DFT results

Task: estimate the DFT (r2SCAN) result for rock-salt SnTe.
Answer: volume per atom 32.3 Å3/atom
Measurements on SnTe (Fm-3m) find a volume of 31.55 Å³/atom (diffraction).